HSEsol predicts that the Te_Se defect (site 1 of 2) in a sheet of ordered GeS0.25Se0.75 (16.7% Te doping) has an electron affinity χ of 3.22 eV.

r2SCAN+D3(BJ) predicts that a La2SnO(1 0 0) slab (space group P4/nmm, tetragonal) (9.4 Å thick film) has a workfunction of 2.61 eV.

DFT-PBEsol gives the Pb_Co defect in Co3Si (space group P6_3/mmc, hexagonal) (1-in-18 replacement) a DOS near EF (about ±0.4 eV) of 1.316 states/eV per atom.

DFT (LDA) predicts that NaHg (space group Cmcm, orthorhombic) (remark: doubtful: it includes the strain energy of another functional's geometry) has a ΔHf of -0.28 eV per atom. Experimentally, it has a formation enthalpy of -42.6 kJ/mol (298 K).

DFT-HSE06 predicts that θ-MnN has a DOS near EF (about ±0.4 eV) of 0.211 states/eV per atom and a largest single-site spin moment (m_max) of 3.744 μB. In the lab, MnN (theta-MnN, tetragonally distorted NaCl type, I4/mmm) shows an ordered moment of 3.3 μB (for Mn, 300 K, neutron powder diffraction).

DFT-r2SCAN gives a V3Ru3Ga2(11-20) slab (space group R3m, rhombohedral) (4.2 Å thick film) a γ_surf of 2.26 J/m2.

DFT-PBEsol predicts that V substituting for Cu in 2H-YCuO2 (space group P63/mmc) (1 in 8) has an energy of substitution of 0.68 eV.

DFT-r2SCAN gives a B2 HfRu(1 1 0) slab (space group Pm-3m, cubic) (4.5 Å thick film) an average nearest-neighbor distance ⟨dNN⟩ of 2.635 angstrom, a film thickness t from the outermost nuclear positions of 2.215 angstrom and a smallest interatomic separation of 2.635 angstrom.